## CrMoPt6 (P-6m2, #187)
HSE06 results
remark: doubtful
formation energy: -0.30 eV/atom

## NiSe5SF2 (P1)
BEEF-vdW results
remark: doubtful: it includes the strain energy of another functional's geometry
formation energy: -0.49 eV/atom

## Sc4N2Se3 (C2/m)
PET-OMAD-S (machine-learned potential) results
formation energy: -1.81 eV/atom

## YNp3H8 (Pm-3m, #221)
r2SCAN results
remark: doubtful: the cells may be in different spin or electronic states, so their differences needn't come from the stated change
formation energy: -0.62 eV/atom

## TaAu2Cu (P4mm, #99)
MS-PBEl results
remark: doubtful: it includes the strain energy of another functional's geometry
formation energy: -0.05 eV/atom

## NiAl5 (P-3m1, #164)
MS0 results
remark: doubtful: it includes the strain energy of another functional's geometry
formation energy: -0.15 eV/atom

## TiBi2 (Fddd, #70)
PET-OMat-S (machine-learned potential) results
formation energy: -0.10 eV/atom

## NbNi3 (P63/mmc, #194)
PET-OMat-S (machine-learned potential) results
formation energy: -0.27 eV/atom
lab value: NbNi3 (Pmmn): formation enthalpy -130 kJ/mol (give or take 0.049, by calorimetry)

## Cs3RbPd2H8 (P-4, #81)
SevenNet-l3i5 (machine-learned potential) results
formation energy: -0.27 eV/atom

## In2AlSb3 (Pmmn, #59)
HSE06 results
remark: doubtful: it includes the strain energy of another functional's geometry
formation energy: 0.01 eV/atom

## Zr2Rh2Ag (P4/mbm, #127)
HSE06 results
remark: doubtful: it includes the strain energy of another functional's geometry
formation energy: -0.74 eV/atom

## Sb4STe5 (Cm)
r2SCAN+D3(BJ) results
formation energy: -0.14 eV/atom

## W4SnS10 (Cm, #8), freestanding sheet, 1L
PET-OMat-S+D3(BJ) (machine-learned potential) results
formation energy: -0.63 eV/atom

## Zn5S3Se2 (Immm, #71)
r2SCAN results
formation energy: -0.60 eV/atom

## EuCoO3 (Pnma)
HSE06 results
remark: doubtful: it includes the strain energy of another functional's geometry
formation energy: -2.17 eV/atom

## NbSn2PtTe2Se6 (P-1, #2)
r2SCAN+D3(BJ) results
formation energy: -0.43 eV/atom

## GdLa2O3 (P-3m1)
r2SCAN results
formation energy: -3.04 eV/atom

## Ca6SO2Cl6 (P-31m)
r2SCAN+D3(BJ) results
formation energy: -2.77 eV/atom

## Sc3AlTe6 (R-3)
r2SCAN results
formation energy: -1.17 eV/atom

## ScRu2Ga2 (P4/mbm, #127)
r2SCAN+SOC results
remark: doubtful: it includes the strain energy of another functional's geometry
formation energy: -0.54 eV/atom

## Hf6MnP2 (P-62m, #189)
MS-B86bl results
remark: doubtful: it includes the strain energy of another functional's geometry
formation energy: -0.67 eV/atom

## ZrTi3N2 (Amm2, #38)
HSE06 results
remark: doubtful: it includes the strain energy of another functional's geometry
formation energy: -1.36 eV/atom

## In7GaSe5S3 (Pm, #6), freestanding sheet, 1L
HSE06+D3(BJ) results
remark: doubtful: it includes the strain energy of another functional's geometry
formation energy: -0.55 eV/atom

## Ti4GaC2Se (P-6m2)
HSE06 results
remark: doubtful: it includes the strain energy of another functional's geometry
formation energy: -1.05 eV/atom

## ZrS2 (R-3m, #166)
rVV10 results
formation energy: -1.70 eV/atom
lab value: ZrS2 (P-3m1): formation enthalpy -135.3 kcal/mol (298 K)

## MnFe3Ni (I4mm)
r2SCAN results
formation energy: 0.05 eV/atom

## NiAu2Zn (P4mm)
PBEsol results
formation energy: -0.11 eV/atom

## Cs4CuAg3O4 (Fmm2, #42)
MACE-MPA-0 (machine-learned potential) results
formation energy: -0.92 eV/atom

## Na2GeS3 (P21/c)
r2SCAN results
formation energy: -1.02 eV/atom

## Mg3Au2In (Pmc21, #26)
HSE06 results
remark: doubtful: it includes the strain energy of another functional's geometry
formation energy: -0.43 eV/atom

## Zr4CoPd (P4/mcc)
PBEsol results
formation energy: -0.40 eV/atom

## MoNbAs3 (C2/m, #12)
HSE06 results
remark: doubtful: it includes the strain energy of another functional's geometry
formation energy: -0.41 eV/atom